Calculations on rocksalt AgCl (pressure: 4 GPa) with r²SCAN yield a theoretical smallest direct gap of 3.780 eV. In experiments on AgCl (Fm-3m) at ambient pressure, the smallest direct gap is 5.1 eV (roughly, at an unstated temperature, from the absorption edge).
Calculations on LiGaSe$_{2}$ (I-42d) with LDA yield a theoretical smallest direct gap of 2.123 eV. In the lab, it shows a band gap of 3.3 eV (powder, diffuse reflectance).
With HSE06, we obtain for KZnAs (P6$_{3}$/mmc) a theoretical smallest direct gap of 1.171 eV.
Calculations on KAuF6 (R-3m) with PBEsol yield a stiffness matrix element C33 of 40.41 GPa, a stiffness matrix element C44 of 5.84 GPa, a Poisson's ratio (Hill) of 0.321, a longitudinal sound speed in the polycrystalline material of 2.390 km s⁻¹, a shear sound speed (polycrystalline) of 1.227 km s⁻¹ and an elastic-constant Debye temperature T$_{D}$ of 164.4 K.